We ran WC on SrHfO3 (strontium hafnate) (R3m, no. 160) (fixed SrTiO3 cell) and found that its me* is 0.41 m_e.

We ran r2SCAN+rVV10 on SnZnO2 (P4mm, no. 99) (external pressure of 4.5 GPa) and found that its me* is 0.41 m_e.

We ran DFT-PBEsol on Sr2CdWO6 (Imm2, no. 44) (remark: doubtful) and found that its me* is 2.17 m_e.

When As2O2BrI (P4mm) is calculated with PBE+D3(BJ), the me* is 0.27 m_e.

We ran mBJ on CSiO4 (I41md, no. 109) (-1.2% strain applied along the [110] axis) and found that its me* is 0.49 m_e.

When ordered Sc0.5In0.5N (P2/m, no. 10) is calculated with DFT-r2SCAN, the me* is 0.41 m_e.

We ran GFN1-xTB (tight binding) on a 2D sheet of ordered WS1.5Se0.5 and found that its me* is 0.41 m_e.

When Ta2O5 (tantalum pentoxide) (Pmmn, no. 59) ((100) in-plane biaxial strain of +3%) is calculated with DFT-PBEsol (remark: doubtful), the me* is 0.67 m_e.

We ran mBJ on MgCdZn2S4 (P3m1) (-1.5% biaxial strain in the (0001) plane) and found that its me* is 0.30 m_e.

We ran DFT-PBEsol on a sheet of SnZnTe2 (+3% biaxial strain in its plane) (remark: doubtful) and found that its me* is 0.13 m_e.

We ran PBE+D3(BJ) on MgCd2ZnTe4 (Cm) and found that its me* is 0.10 m_e.

When CsSrBr3 (P1) is calculated with DFT-PBE, the me* is 0.37 m_e.

We ran DFT-PBE on Mg2GeSiO6 (R3) and found that its me* is 0.39 m_e.

When ordered Ge0.5Si0.5O2 (F-43m, no. 216) is calculated with DFT (LDA), the me* is 0.58 m_e.

When ordered AlTe0.5Se0.5 (R3m, no. 160) is calculated with r2SCAN+rVV10 (remark: doubtful), the me* is 0.41 m_e.

When In0.5Ga0.5P (alloy, F-43m) is measured, the electron mass is 0.092 m_e (film, optically detected cyclotron resonance). We ran DFT-PBEsol on ordered In0.5Ga0.5P (Pmn21, no. 31) (-1% strain applied along the [100] axis) and found that its me* is 0.08 m_e.

When cubic perovskite lanthanum aluminate (under biaxial strain of +2.4% in the (001) plane, other dimensions fixed) is calculated with DFT-PBEsol, the me* is 0.53 m_e.

When ZrSeS (P3m1, no. 156) (fixed SnSeS cell) is calculated with PBE+D3(BJ), the me* is 0.61 m_e.

We ran LDA+U on K2MgC2O6 (R-3m, no. 166) and found that its me* is 1.08 m_e.

When Pb2ZrTiO6 (PZT 50/50) (Pmm2, no. 25) ((001) in-plane biaxial strain of +3%) is calculated with DFT (LDA) (remark: doubtful: the cells may differ in a second way, such as a distortion that only some of them made, so their differences needn't come from the stated change), the me* is 0.33 m_e.

Experimentally, unstrained AgCl (Fm-3m) has an electron mass of 0.43 m_e (polaron). When rock-salt silver chloride ((111) in-plane biaxial strain of +1.6%) is calculated with DFT-PBEsol, the me* is 0.26 m_e.

We ran PBEsol+SOC on Al4TeSeS2 (Pm, no. 6) (remark: doubtful) and found that its me* is 0.49 m_e.

We ran GFN1-xTB (tight binding) on WMoS2Se2 (P3m1, no. 156) (+1% strain applied along the [11-20] axis) and found that its me* is 0.94 m_e.

When MgS (magnesium sulfide) (P63mc, no. 186) is calculated with DFT-PBEsol, the me* is 0.25 m_e.